Simulation summary

| compound | symmetry | system | functional | remark | result | observed |
|---|---|---|---|---|---|---|
| V2NdBaO5 | P4/mmm | - | PET-OMat-S (machine-learned potential) | - | elastic stiffness constant C44 57.74 GPa; ν (Hill average) 0.291; longitudinal wave velocity of the polycrystalline aggregate 5.874 km s⁻¹; isotropic aggregate VS 3.191 km s⁻¹; Debye temperature from elastic constants 441.8 K | - |
| VNbMo2O10 | P4mm | - | CHGNet 0.3.0 (machine-learned potential) | doubtful: it relaxed to a cell whose proportions differ from the given one's by over 8% | elastic stiffness constant C44 18.64 GPa; ν (Hill average) 0.351; longitudinal wave velocity of the polycrystalline aggregate 4.563 km s⁻¹; isotropic aggregate VS 2.189 km s⁻¹; Debye temperature from elastic constants 301.5 K | - |
| cubic perovskite AlYO3 | - | - | r2SCAN+rVV10 | - | elastic stiffness constant C44 167.2 GPa; ν (Hill average) 0.217; longitudinal wave velocity of the polycrystalline aggregate 8.913 km s⁻¹; isotropic aggregate VS 5.361 km s⁻¹; Debye temperature from elastic constants 821.7 K | AlYO3 (Pnma): longitudinal speed of sound 8.127 km/s (isotropic value from measured K); AlYO3 (perovskite structure, Pnma): transverse speed of sound 4.57 km/s (polycrystal) |
| ordered Ta0.5Nb0.5C | P-6m2 | - | PET-OMat-S (machine-learned potential) | - | elastic stiffness constant C44 104.3 GPa | - |
| Pt | Fm-3m | - | GGA-PBE | - | elastic stiffness constant C44 63.94 GPa | C44 76 GPa (fcc) |
| wurtzite InN | P63mc | - | GFN1-xTB (tight binding) | - | elastic stiffness constant C44 22.92 GPa; ν (Hill average) 0.335; empirical Vickers hardness estimate 4.307 GPa; longitudinal wave velocity of the polycrystalline aggregate 4.323 km s⁻¹; isotropic aggregate VS 2.155 km s⁻¹; Debye temperature from elastic constants 277.7 K | nanoindentation hardness 8.8 GPa (295 K, nanoindentation on the basal faces), Debye temperature 660 K (wurtzite, calorimetric, calorimetry); InN (P63mc): C44 55 GPa (film, grazing-incidence inelastic x-ray scattering) |
| GaIn2P3 | P3m1 | - | GFN1-xTB (tight binding) | - | elastic stiffness constant C44 26.44 GPa | - |
| B2 RuTi | Pm-3m | - | GGA-PBE | - | elastic stiffness constant C44 87.70 GPa; Drude plasma energy ħω_p averaged over directions 4.748 eV; ρ0λ averaged over transport directions 15.35 10⁻¹⁶ Ω m²; ν (Hill average) 0.283; longitudinal wave velocity of the polycrystalline aggregate 6.524 km s⁻¹; isotropic aggregate VS 3.587 km s⁻¹ | - |
| ZrSiSe | P4/nmm | - | PBE+D3(BJ) | doubtful | elastic stiffness constant C44 87.75 GPa; ν (Hill average) 0.211; longitudinal wave velocity of the polycrystalline aggregate 6.198 km s⁻¹; isotropic aggregate VS 3.753 km s⁻¹; Debye temperature from elastic constants 471.5 K | - |
| MoAs | I4_1md | - | PET-OMAD-S (machine-learned potential) | - | elastic stiffness constant C44 65.51 GPa | - |
| GaAl2AsSb2 | P3m1 | - | GGA-PBE | - | elastic stiffness constant C44 28.05 GPa | - |
| Mg6S5Te | P3m1 | - | PET-OMat-S (machine-learned potential) | - | elastic stiffness constant C44 16.04 GPa | - |
| Al3PAsSb | P3m1 | - | PET-MAD-S 1.6 (machine-learned potential) | - | elastic stiffness constant C44 33.19 GPa; ν (Hill average) 0.264; empirical Vickers hardness estimate 5.427 GPa; longitudinal wave velocity of the polycrystalline aggregate 5.629 km s⁻¹; isotropic aggregate VS 3.189 km s⁻¹; Debye temperature from elastic constants 365.1 K | - |
| ZnMn3O4 | R-3m | - | MACE-MPA-0 (machine-learned potential) | - | elastic stiffness constant C44 47.68 GPa | - |
| Sn3Se2Te | P-3m1 | - | GGA-PBE | doubtful | elastic stiffness constant C44 43.57 GPa; ν (Hill average) 0.243; longitudinal wave velocity of the polycrystalline aggregate 3.748 km s⁻¹; isotropic aggregate VS 2.183 km s⁻¹; Debye temperature from elastic constants 233.9 K | - |
| Mg3Ag2Te4 | P-43m | - | PBE+D3(BJ) | - | elastic stiffness constant C44 9.26 GPa; ν (Hill average) 0.404; longitudinal wave velocity of the polycrystalline aggregate 3.337 km s⁻¹; isotropic aggregate VS 1.337 km s⁻¹; Debye temperature from elastic constants 143.8 K | - |
| AlAg2Li | Fm-3m | - | GGA-PBEsol | - | elastic stiffness constant C44 63.53 GPa; ν (Hill average) 0.312; longitudinal wave velocity of the polycrystalline aggregate 4.481 km s⁻¹; isotropic aggregate VS 2.343 km s⁻¹; Debye temperature from elastic constants 314.6 K | - |
| CdSrF4 | R-3m | - | PET-MAD-S 1.6 (machine-learned potential) | - | elastic stiffness constant C44 38.81 GPa; ν (Hill average) 0.348; longitudinal wave velocity of the polycrystalline aggregate 5.006 km s⁻¹; isotropic aggregate VS 2.419 km s⁻¹; Debye temperature from elastic constants 332.1 K | - |
| Mn4P | Pm-3m | - | GGA-PBE | not the ground state | elastic stiffness constant C44 16.24 GPa; maximum local spin moment 4.129 Bohr magnetons; ν (Hill average) 0.312; longitudinal wave velocity of the polycrystalline aggregate 4.806 km s⁻¹; isotropic aggregate VS 2.511 km s⁻¹; Debye temperature from elastic constants 331.8 K | - |
| VMnSb2 | P-3m1 | - | SevenNet-0 (machine-learned potential) | - | elastic stiffness constant C44 61.57 GPa; ν (Hill average) 0.376 | - |
| TiZr6Te2 | P-62m | - | MACE-MPA-0 (machine-learned potential) | - | elastic stiffness constant C44 56.38 GPa; ν (Hill average) 0.332; longitudinal wave velocity of the polycrystalline aggregate 4.750 km s⁻¹; isotropic aggregate VS 2.384 km s⁻¹; Debye temperature from elastic constants 284.6 K | - |
| ordered Hf0.2Zr0.8N | R-3m | - | PET-OMat-S (machine-learned potential) | - | elastic stiffness constant C44 159.4 GPa; ν (Hill average) 0.269; longitudinal wave velocity of the polycrystalline aggregate 6.983 km s⁻¹; isotropic aggregate VS 3.925 km s⁻¹; Debye temperature from elastic constants 567.2 K | - |
| Ge4Te3Se | R3m | - | PET-OMat-S (machine-learned potential) | - | elastic stiffness constant C44 24.88 GPa; ν (Hill average) 0.244; longitudinal wave velocity of the polycrystalline aggregate 3.035 km s⁻¹; isotropic aggregate VS 1.766 km s⁻¹; Debye temperature from elastic constants 193.3 K | - |
| WZ AlAs | - | keeping the GaAs lattice | GFN1-xTB (tight binding) | - | elastic stiffness constant C44 20.74 GPa; ν (Hill average) 0.200; longitudinal wave velocity of the polycrystalline aggregate 4.407 km s⁻¹; isotropic aggregate VS 2.698 km s⁻¹; Debye temperature from elastic constants 307.1 K | unstrained AlAs (F-43m): longitudinal speed of sound 5.7 km/s (approximate, derived from GaAs/AlAs superlattice line frequencies with elastic model, along growth axis, Raman folded acoustic phonons); unstrained AlAs (cubic, F-43m): Debye temperature 417 K (300 K); unstrained AlAs (zincblende, F-43m): Poisson's ratio 0.3 |
| Zn7S4Se3 | R3m | - | Stillinger-Weber (force field) | - | elastic stiffness constant C44 29.41 GPa; ν (Hill average) 0.334; longitudinal wave velocity of the polycrystalline aggregate 5.207 km s⁻¹; isotropic aggregate VS 2.600 km s⁻¹; Debye temperature from elastic constants 314.1 K | - |
| ordered Zn0.2Hg0.8S | I-4m2 | - | MACE-MPA-0 (machine-learned potential) | - | elastic stiffness constant C44 25.14 GPa; ν (Hill average) 0.353; longitudinal wave velocity of the polycrystalline aggregate 3.298 km s⁻¹; isotropic aggregate VS 1.573 km s⁻¹; Debye temperature from elastic constants 178.8 K | - |
| B5P3As2 | R3m | - | PET-OMAD-S (machine-learned potential) | - | elastic stiffness constant C44 107.4 GPa; ν (Hill average) 0.182; empirical Vickers hardness estimate 18.09 GPa; longitudinal wave velocity of the polycrystalline aggregate 8.794 km s⁻¹; isotropic aggregate VS 5.484 km s⁻¹; Debye temperature from elastic constants 777.8 K | - |
| CrTa2CN2 | P-6m2 | - | PET-OMat-S (machine-learned potential) | - | elastic stiffness constant C44 140.1 GPa; ν (Hill average) 0.247; longitudinal wave velocity of the polycrystalline aggregate 6.410 km s⁻¹; isotropic aggregate VS 3.714 km s⁻¹; Debye temperature from elastic constants 564.2 K | - |
| TiMgO3 | R-3c | - | SevenNet-0 (machine-learned potential) | - | elastic stiffness constant C44 87.16 GPa; ν (Hill average) 0.300; longitudinal wave velocity of the polycrystalline aggregate 8.998 km s⁻¹; isotropic aggregate VS 4.808 km s⁻¹; Debye temperature from elastic constants 729.8 K | TiMgO3 (R-3): Debye temperature 687 K (from elastic constants, from the density and sound velocities measured by Liebermann); TiMgO3 (ilmenite structure, R-3): longitudinal speed of sound 8.38 km/s (polycrystal), transverse speed of sound 4.49 km/s (polycrystal) |
| Ru3Ta | Pm-3m | - | GGA-PBE | - | elastic stiffness constant C44 172.5 GPa; ν (Hill average) 0.298; longitudinal wave velocity of the polycrystalline aggregate 5.775 km s⁻¹; isotropic aggregate VS 3.099 km s⁻¹; Debye temperature from elastic constants 419.7 K | - |
| LaIn3 | P4/mmm | keeping the Li3La lattice | PET-OMAD-S (machine-learned potential) | - | elastic stiffness constant C44 19.83 GPa; ν (Hill average) 0.302; longitudinal wave velocity of the polycrystalline aggregate 3.377 km s⁻¹; isotropic aggregate VS 1.797 km s⁻¹; Debye temperature from elastic constants 199.6 K | unstrained LaIn3 (AuCu3 type, Pm-3m): Debye temperature 170 K (calorimetric, specific heat) |
| TiSnPb2O6 | P4/mmm | - | SevenNet-l3i5 (machine-learned potential) | - | elastic stiffness constant C44 72.41 GPa | - |